1. ZrTaMo (Cmmm), (1,1) superlattice: EAM (force field) shear modulus (VRH average) 65.70 GPa, aggregate Young's modulus Y (VRH) 175.9 GPa, Hill-averaged Poisson ratio 0.339, speed of sound (longitudinal, polycrystalline) 4.921 km s⁻¹, aggregate shear-wave velocity V_S 2.431 km s⁻¹, Debye temperature Θ_D from the average sound velocity 308.2 K
2. FePdNi2 (P4/mmm): MACE-MPA-0 (machine-learned potential) shear modulus (VRH average) 90.36 GPa, aggregate Young's modulus Y (VRH) 233.3 GPa, C11 253.5 GPa, C12 140.2 GPa, C13 149.8 GPa, C33 294.4 GPa
3. TaNbC2 (P321): PET-MAD-S 1.6 (machine-learned potential) shear modulus (VRH average) 144.4 GPa, aggregate Young's modulus Y (VRH) 366.7 GPa, C11 422.8 GPa, C12 206.2 GPa, C13 131.3 GPa, C33 618.5 GPa
4. MnFeCo (I4mm): MEAM (force field) shear modulus (VRH average) 56.49 GPa, aggregate Young's modulus Y (VRH) 153.0 GPa, C11 269.3 GPa, C12 103.2 GPa, C13 154.2 GPa, C33 216.3 GPa
5. KLaHfSnO6 (P4mm), 1 + 1 superlattice: MACE-MPA-0+D3(BJ) (machine-learned potential) shear modulus (VRH average) 90.08 GPa, aggregate Young's modulus Y (VRH) 228.9 GPa, maximum zone-centre phonon frequency ω_max of the modelled cell 768.8 1/cm, Hill-averaged Poisson ratio 0.271, speed of sound (longitudinal, polycrystalline) 6.421 km s⁻¹, aggregate shear-wave velocity V_S 3.600 km s⁻¹
6. ordered Hf1.5Zr1.5CN (R-3), (2,2) superlattice: PET-OMat-S (machine-learned potential) shear modulus (VRH average) 102.9 GPa, aggregate Young's modulus Y (VRH) 260.6 GPa, C11 322.5 GPa, C12 121.0 GPa, C13 111.2 GPa, C33 338.4 GPa
7. ordered Zn0.5Cd0.5S0.5Te0.25Se0.25 (Fmm2), (1,1) superlattice: PET-OMAD-S (machine-learned potential) shear modulus (VRH average) 20.78 GPa, aggregate Young's modulus Y (VRH) 55.63 GPa, maximum zone-centre phonon frequency ω_max of the modelled cell 286.0 1/cm, Hill-averaged Poisson ratio 0.338, speed of sound (longitudinal, polycrystalline) 4.024 km s⁻¹, aggregate shear-wave velocity V_S 1.989 km s⁻¹
8. Mg6SSe5 (Cm): PET-MAD-S 1.6 (machine-learned potential) shear modulus (VRH average) 17.57 GPa, aggregate Young's modulus Y (VRH) 47.08 GPa, maximum zone-centre phonon frequency ω_max of the modelled cell 350.9 1/cm, Hill-averaged Poisson ratio 0.340, speed of sound (longitudinal, polycrystalline) 4.846 km s⁻¹, aggregate shear-wave velocity V_S 2.389 km s⁻¹
9. HfFeNi (P-4m2), (2,2) superlattice: MACE-MPA-0 (machine-learned potential) shear modulus (VRH average) 70.07 GPa, aggregate Young's modulus Y (VRH) 184.8 GPa, Hill-averaged Poisson ratio 0.319, speed of sound (longitudinal, polycrystalline) 4.776 km s⁻¹, aggregate shear-wave velocity V_S 2.464 km s⁻¹, Debye temperature Θ_D from the average sound velocity 340.4 K
10. BaNiPdAs2 (P21/m), (1,1) superlattice: PET-OMat-S (machine-learned potential) shear modulus (VRH average) 24.79 GPa, aggregate Young's modulus Y (VRH) 63.95 GPa
11. ordered SnPbSSe0.5Te0.5 (Pm), (2,2) superlattice: PET-OMAD-S (machine-learned potential) shear modulus (VRH average) 16.02 GPa, aggregate Young's modulus Y (VRH) 41.99 GPa, maximum zone-centre phonon frequency ω_max of the modelled cell 209.7 1/cm
12. ordered BTa0.5Nb0.5O4 (Pmma), (2,2) superlattice: SevenNet-0 (machine-learned potential) shear modulus (VRH average) 138.6 GPa, aggregate Young's modulus Y (VRH) 350.4 GPa, Hill-averaged Poisson ratio 0.264, speed of sound (longitudinal, polycrystalline) 8.217 km s⁻¹, aggregate shear-wave velocity V_S 4.653 km s⁻¹, Debye temperature Θ_D from the average sound velocity 736.5 K
13. Ti2Ta2CN (Cmmm), (1,1) superlattice: PET-OMat-S (machine-learned potential) shear modulus (VRH average) 111.7 GPa, aggregate Young's modulus Y (VRH) 286.8 GPa, maximum zone-centre phonon frequency ω_max of the modelled cell 730.6 1/cm
14. NbCrAlC (P63mc): PET-OMat-S (machine-learned potential) shear modulus (VRH average) 105.9 GPa, aggregate Young's modulus Y (VRH) 258.6 GPa, C11 288.6 GPa, C12 80.53 GPa, C13 99.69 GPa, C33 255.0 GPa
15. Ru2IrNi (I4/mmm): MACE-MPA-0 (machine-learned potential) shear modulus (VRH average) 168.6 GPa, aggregate Young's modulus Y (VRH) 429.0 GPa, C11 474.5 GPa, C12 220.7 GPa, C13 234.6 GPa, C33 494.9 GPa
16. ordered Cd0.5Zn0.25Hg0.25Se0.5Te0.5 (Pm), (1,1) superlattice: Stillinger-Weber (force field) shear modulus (VRH average) 23.54 GPa, aggregate Young's modulus Y (VRH) 61.36 GPa, Hill-averaged Poisson ratio 0.303, speed of sound (longitudinal, polycrystalline) 3.609 km s⁻¹, aggregate shear-wave velocity V_S 1.918 km s⁻¹, Debye temperature Θ_D from the average sound velocity 206.9 K
17. ordered Mg0.25Cd0.25Zn0.5O (Pm), (1,1) superlattice: SevenNet-l3i5 (machine-learned potential) shear modulus (VRH average) 33.93 GPa, aggregate Young's modulus Y (VRH) 92.60 GPa, maximum zone-centre phonon frequency ω_max of the modelled cell 530.4 1/cm, Hill-averaged Poisson ratio 0.365, speed of sound (longitudinal, polycrystalline) 5.578 km s⁻¹, aggregate shear-wave velocity V_S 2.574 km s⁻¹
18. Cd2ZnHgS2Se2 (P3m1), 3 + 3 superlattice: Stillinger-Weber (force field) shear modulus (VRH average) 32.82 GPa, aggregate Young's modulus Y (VRH) 83.88 GPa, Hill-averaged Poisson ratio 0.278, speed of sound (longitudinal, polycrystalline) 4.253 km s⁻¹, aggregate shear-wave velocity V_S 2.359 km s⁻¹, Debye temperature Θ_D from the average sound velocity 267.2 K
19. ordered MoTe0.5S0.5Se (R3m), (1,1) superlattice: PET-OMAD-S+D3(BJ) (machine-learned potential) shear modulus (VRH average) 43.98 GPa, aggregate Young's modulus Y (VRH) 109.5 GPa, C11 189.1 GPa, C12 55.79 GPa, C13 29.28 GPa, C33 88.24 GPa
20. NbW2CrAsP (Pm), (2,2) superlattice: PET-OMat-S (machine-learned potential) shear modulus (VRH average) 111.8 GPa, aggregate Young's modulus Y (VRH) 275.9 GPa
21. rutile titanium(IV) oxide (P42/mnm): rigid-ion Morse (force field) shear modulus (VRH average) 131.7 GPa, aggregate Young's modulus Y (VRH) 331.0 GPa, C11 348.0 GPa, C12 160.4 GPa, C13 144.8 GPa, C33 456.6 GPa [experiment: shear modulus 115 GPa (rutile), Young's modulus 293 GPa (rutile, isotropic average), C11 271.4 GPa (rutile, single crystal, 298 K, adiabatic), C12 177 GPa (rutile, 298 K), C13 146 GPa (rutile, 298 K), C33 484 GPa (single crystal, 300 K)]
22. RbAu3PBr (P3m1): SevenNet-l3i5 (machine-learned potential) shear modulus (VRH average) 6.07 GPa, aggregate Young's modulus Y (VRH) 15.73 GPa, C11 25.18 GPa, C12 12.26 GPa, C13 8.09 GPa, C33 14.44 GPa
23. ordered RbAu3PI0.5Br0.5 (P3m1), (1,1) superlattice: SevenNet-l3i5 (machine-learned potential) shear modulus (VRH average) 5.43 GPa, aggregate Young's modulus Y (VRH) 14.11 GPa, C11 22.73 GPa, C12 10.01 GPa, C13 7.09 GPa, C33 14.63 GPa
24. Zr3CN (R-3): PET-OMat-S (machine-learned potential) shear modulus (VRH average) 94.99 GPa, aggregate Young's modulus Y (VRH) 241.7 GPa, C11 298.7 GPa, C12 117.3 GPa, C13 109.2 GPa, C33 324.2 GPa